formula, space group, system, functional, result, observed
C3H6N10O3, P1, at 6 gigapascals, r2SCAN+D3(BJ), unit-cell edge length a 3.774 Å; unit-cell parameter b 6.649 Å; c-axis lattice parameter 7.004 Å; crystallographic density Dx 2.239 g/cm^3; mean NN distance 1.185 Å; shortest O–neighbor distance in the first coordination shell 0.994 Å, "C3H6N10O3 (P1): a = 3.994, b = 6.999, c = 7.979 Å (single crystal, 296 K, single-crystal XRD, on the paper's own axes)"
O2Pb, Pnma, +1.5% equibiaxial strain in (010), DFT (r2SCAN), unit-cell edge length a 8.222 Å; unit-cell parameter b 3.483 Å; c-axis lattice parameter 5.727 Å; crystallographic density Dx 9.687 g/cm^3; mean NN distance 2.225 Å; shortest Pb–neighbor distance in the first coordination shell 2.204 Å, unstrained O2Pb (P42/mnm): density = 9.643 g/cm³ (293 K)
Ge2Ru3SiZr3, P-62m, -, DFT (r2SCAN), unit-cell edge length a 6.770 Å; c-axis lattice parameter 3.684 Å; crystallographic density Dx 8.520 g/cm^3; mean NN distance 2.594 Å, -
MnP-type GePd, Pnma, at 2.5 gigapascals, DFT (r2SCAN), unit-cell edge length a 5.719 Å; unit-cell parameter b 3.560 Å; c-axis lattice parameter 6.235 Å; crystallographic density Dx 9.369 g/cm^3; mean NN distance 2.483 Å; shortest Pd–neighbor distance in the first coordination shell 2.483 Å, "GePd (Pnma): a = 5.8, b = 3.5 Å (powder, X-ray diffraction, on the paper's own axes)"
Cl2F6Fe, R-3, at 3 gigapascals, r2SCAN+D3(BJ), unit-cell edge length a 6.956 Å; c-axis lattice parameter 8.562 Å; crystallographic density Dx 3.342 g/cm^3; mean NN distance 1.785 Å; shortest Cl–neighbor distance in the first coordination shell 1.887 Å; maximum first-shell bond length around chlorine 1.887 Å, -
S3Sc2, Fddd, +1.2% equibiaxial strain in (001), hybrid DFT (HSE06), unit-cell edge length a 7.506 Å; unit-cell parameter b 10.54 Å; c-axis lattice parameter 21.96 Å; crystallographic density Dx 2.846 g/cm^3; mean NN distance 2.560 Å; shortest Sc–neighbor distance in the first coordination shell 2.558 Å, unstrained S3Sc2 (Fddd): density = 2.91 g/cm³
In2AlN3, P3m1, +0.5% uniaxial strain along [0001], DFT (r2SCAN), unit-cell edge length a 3.385 Å; c-axis lattice parameter 16.78 Å; crystallographic density Dx 5.955 g/cm^3; mean NN distance 2.019 Å; shortest N–neighbor distance in the first coordination shell 1.865 Å; maximum first-shell bond length around nitrogen 2.196 Å, -
I6KLaLi2, R3, -, hybrid DFT (HSE06), unit-cell edge length a 7.975 Å; c-axis lattice parameter 21.57 Å; crystallographic density Dx 3.997 g/cm^3; mean NN distance 3.053 Å, -